First-principles data

Within rVV10, PbCoH$_{3}$ (Cmcm) (under 4 GPa pressure) is found to have an average volume per atom of 11 Å3/atom.
Ti$_{3}$S$_{4}$Te$_{2}$ (P$\bar{3}$m1) was studied in PBE+D3(BJ), where its average volume per atom equals 20 Å3/atom.
Within PET-OMAD-S (machine-learned potential), Li2AgGe (R-3m) (at 6 GPa) is found to have an average volume per atom of 14 Å3/atom. In experiments on Li2AgGe (R-3m) at ambient pressure, the volume is 15.20 Å³/atom (150 K, diffraction).
1T-SnSe2 (P-3m1) (-1.5% uniaxial strain along [1-100]) was studied in PET-OMat-S+D3(BJ) (machine-learned potential), where its average volume per atom equals 26 Å3/atom. Measurements on unstrained SnSe2 (P-3m1) find a volume of 25.74 Å³/atom (diffraction).
ordered Sc$_{0.5}$In$_{0.5}$N (P3m1) (biaxial ε$_{∥}$ = +2.4%, (0001) plane) was studied in MACE-MPA-0 (machine-learned potential), where its average volume per atom equals 16 Å3/atom.
Within r2SCAN, Al$_{4}$NiPt$_{3}$ (R3) (biaxial ε$_{∥}$ = +0.5%, (0001) plane) is found to have an average volume per atom of 14 Å3/atom.
FeCo (Cmmm) (biaxial ε$_{∥}$ = -2%, (001) plane) was studied in revPBE, where its average volume per atom equals 11 Å3/atom. As measured, unstrained FeCo (Pm-3m) has a volume of 11.66 Å³/atom (diffraction).
Fe$_{3}$Mn (C2/m) (uniaxially strained by -0.75% along [100]) was studied in MACE-MPA-0 (machine-learned potential), where its average volume per atom equals 11 Å3/atom.
Within PBE, Ga$_{2}$PBi (R3m) (uniaxially strained by -2% along [0001]) is found to have an average volume per atom of 27 Å3/atom.
GaMn$_{2}$CrN (P4/mmm) (biaxial ε$_{∥}$ = -2%, (001) plane) was studied in PET-OMat-S (machine-learned potential), where its average volume per atom equals 11 Å3/atom.
In$_{3}$CaNaP$_{4}$ (P$\bar{4}$3m) was studied in PBE, where its average volume per atom equals 27 Å3/atom.
BiGaNi$_{2}$ (Pmn2$_{1}$) (biaxial ε$_{∥}$ = -0.8%, (001) plane) was studied in PBE, where its average volume per atom equals 16 Å3/atom.
Within r2SCAN, Nb$_{5}$TaN$_{6}$ (Cm) is found to have an average volume per atom of 11 Å3/atom.
GaLaO$_{3}$ (Imma) (biaxial ε$_{∥}$ = +0.75%, (010) plane) was studied in PET-MAD-S 1.6 (machine-learned potential), where its average volume per atom equals 12 Å3/atom. Measurements on unstrained GaLaO3 (Pnma) find a volume of 11.74 Å³/atom (diffraction).
Within optB88-vdW, 3R-WS2 (R3m) (-0.8% uniaxial strain along [11-20]) is found to have an average volume per atom of 18 Å3/atom. Experiment gives unstrained WS2 (R3m) a volume of 17.74 Å³/atom (diffraction).
Within WC, Sn$_{3}$SeTe$_{2}$ (P$\bar{3}$m1) is found to have an average volume per atom of 29 Å3/atom.